First-principles data

Measurements on MgNb2O6 (Pbcn) find an optical gap of 4.2 eV (single crystal, 15 K, optical absorption edge). Measurements on MgNb2O6 (magnocolumbite, Pbcn) find a density of 4.99 g/cm³.
Q: What does HSE06 hybrid DFT give for MgNb2O6 (P2_1/c)?
A: The calculated minimum direct energy gap is 4.30 eV, the volumetric mass density is 4.94 g/cm^3 and the energy relative to competing phases is 26 meV/atom.

Q: What does r2SCAN meta-GGA give for pyrochlore Tb2Zr2O7 (remark: 4f moments left out)?
A: The magnetization M is 0.00 μB per atom.

Task: estimate the a hydrogen-like model (on r2SCAN's band mass) result for Ag_i in bixbyite In2O3 (Ia-3) (remark: a hydrogen-like estimate).
Answer: EC − ED 0.03 eV

Task: estimate the the study of a defect (r2SCAN, against HSE06's band edges) result for Ta_Bi in Bi4O4Se3 (Amm2).
Answer: E_form (mid-gap Fermi level, growth conditions favoring the defect) 3.28 eV

Q: What does r2SCAN meta-GGA give for Au2Al (Pnnm)?
A: The shear modulus is 30 GPa and the E-modulus is 85 GPa.

Task: estimate the the study of a defect in HSE06 (with r2SCAN's lattice and size correction) result for O_V in tetragonal LaVO4.
Answer: donor level below the CBM (HSE06) 3.57 eV, EA − E_VBM of the defect (HSE06) 2.51 eV and HSE06 trap depth of the deepest defect level, relative to the nearest band edge 2.16 eV

Q: What does DFT-LDA give for NbCrAl (Amm2)?
A: The bulk modulus K is 198 GPa.

Q: What does r2SCAN meta-GGA give for Cr3Si-type Nb3Sb?
A: The bulk modulus K is 180 GPa.

Q: What does r2SCAN+rVV10 (on a learned potential's structures, which DFT didn't relax again where its forces were small, with any size correction from that potential's own relaxations) give for RbBiCl4 (P2/c)?
A: The Em(V_Cl) along the lowest-barrier path is 0.118 eV.

Task: estimate the r2SCAN meta-GGA result for Nb2In (I4/mmm).
Answer: magnetization M 0.00 μB per atom

Q: What does HSE06 hybrid DFT give for BaLa7Mg5Nb3O24 (P1)?
A: The calculated energy gap is 4.84 eV.

Task: estimate the r2SCAN meta-GGA result for Ti4NbNi4P4 (I4/m).
Answer: ΔEf -1.07 eV atom⁻¹

Q: What does r2SCAN+rVV10 give for Zn4BeS5 (I-4m2)?
A: The V/N is 18.3 Å³ per atom.

Task: estimate the r2SCAN+rVV10 result for an InAl2P3(010) slab (Cc).
Answer: semi-local DFT electron affinity (EA) 3.87 eV and ionization potential (semilocal DFT) 5.77 eV

Q: What does r2SCAN meta-GGA give for Ba6IrPd2 (Pnnm)?
A: The bulk modulus K is 18 GPa.

Task: estimate the r2SCAN meta-GGA result for a Ti3Ru4Si(10-11) slab (R-3m).
Answer: surface energy γ 3.01 J/m²